Computed values

Formula, Space group, Method, Result, experiment
LiNa2Sb, P6_3/mmc, DFT-HSE06, calculated direct gap Eg^dir 1.36 eV, -
Wadsley–Roth Nb9O25P, I-4, DFT-HSE06, calculated direct gap Eg^dir 3.88 eV; calculated fundamental gap including spin–orbit effects 3.69 eV, -
enargite-type copper selenophosphate, -, DFT-HSE06, calculated direct gap Eg^dir 1.07 eV, band gap 1.35 eV (optical band gap)
Sc3CNCl2, R3m, DFT-HSE06, calculated direct gap Eg^dir 1.49 eV, -
Na2Sr2(O2)3, C2/m, HSEsol, calculated direct gap Eg^dir 4.73 eV; calculated fundamental gap including spin–orbit effects 4.51 eV; mass per unit volume 3.99 g cm⁻³; energy relative to the most stable decomposition products 22 meV per atom, -
gallium sesquitelluride (Ga2Te3), P4_2/n, DFT-HSE06, calculated direct gap Eg^dir 1.38 eV, -
Ba2OTe, P4/nmm, DFT-HSE06, calculated direct gap Eg^dir 2.64 eV; calculated fundamental gap including spin–orbit effects 2.39 eV; mass per unit volume 5.40 g cm⁻³; energy relative to the most stable decomposition products -44 meV per atom, optical gap 3.0 eV (approximate value)
ThZn2Rb2SeS4, Cmc2_1, DFT-HSE06, calculated direct gap Eg^dir 2.68 eV; calculated fundamental gap including spin–orbit effects 2.63 eV, -
ZnHgMg2S4, I-42m, DFT-HSE06, calculated direct gap Eg^dir 2.80 eV; calculated fundamental gap including spin–orbit effects 2.78 eV, -
Bi2Sr6Te3, C2/m, DFT-HSE06, calculated direct gap Eg^dir 1.11 eV; calculated fundamental gap including spin–orbit effects 0.51 eV, -
strontium acetylide (SrC2), P4_2/mmc, DFT-HSE06, calculated direct gap Eg^dir 3.16 eV, -
Al5LiO2N4, P2/m, DFT-HSE06, calculated direct gap Eg^dir 5.33 eV, -